1. FeTi<sub>2</sub>S<sub>4</sub> (C2/m, no. 12), +2% equibiaxial strain in (001): SevenNet-0 (machine-learned potential) atomic volume 16.3 A^3/atom
2. In3NPAs (P3m1): revPBE atomic volume 24.8 A^3/atom
3. TaNb<sub>2</sub>VO<sub>10</sub> (P-4, no. 81): MACE-MPA-0 (machine-learned potential) (remark: doubtful) atomic volume 14.7 A^3/atom
4. LaY (P-6m2): DFT-LDA atomic volume 31.3 A^3/atom
5. anosovite-type Ta<sub>3</sub>N<sub>5</sub>: PET-MAD-S 1.6+D3(BJ) (machine-learned potential) atomic volume 12.7 A^3/atom; vs observed: volume = 12.82 Å³/atom (diffraction)
6. SnCO<sub>4</sub> (Cc, no. 9), +1% equibiaxial strain in (001): PET-MAD-S 1.6+D3(BJ) (machine-learned potential) atomic volume 12.0 A^3/atom
7. SnGeSi<sub>2</sub>O<sub>8</sub> (Cmmm, no. 65), +1.6% equibiaxial strain in (001): MACE-MPA-0 (machine-learned potential) atomic volume 9.8 A^3/atom
8. InGaSbAs (R3m): SevenNet-0 (machine-learned potential) atomic volume 29.8 A^3/atom
9. PbCaTi<sub>2</sub>O<sub>6</sub> (P4/mmm, no. 123), under 3 GPa pressure: DFT (PBE) atomic volume 11.9 A^3/atom
10. ScInO3 (R3c): MACE-MPA-0 (machine-learned potential) atomic volume 12.6 A^3/atom
11. ZnSiN<sub>2</sub> (P3m1, no. 156): DFT (PBE) atomic volume 10.8 A^3/atom
12. CuPt-ordered Ga<sub>2</sub>PAs (R3m, no. 160), uniaxially strained by +1.5% along [11-20]: r2SCAN+D3(BJ) atomic volume 21.3 A^3/atom
13. FeCo5Pt6 (Cmmm): DFT (PBE) atomic volume 13.6 A^3/atom
14. MgMnZnN3 (Cc), -1.2% biaxial strain in the (100) plane: DFT (PBE) atomic volume 11.6 A^3/atom
15. TiTaSiGe (Pmmm, no. 47), +2% equibiaxial strain in (001): DFT (PBE) atomic volume 16.3 A^3/atom
16. MgTe (P6<sub>4</sub>22, no. 181): PET-OMat-S+D3(BJ) (machine-learned potential) atomic volume 28.9 A^3/atom; vs observed: MgTe (P63mc): volume = 32.42 Å³/atom (diffraction)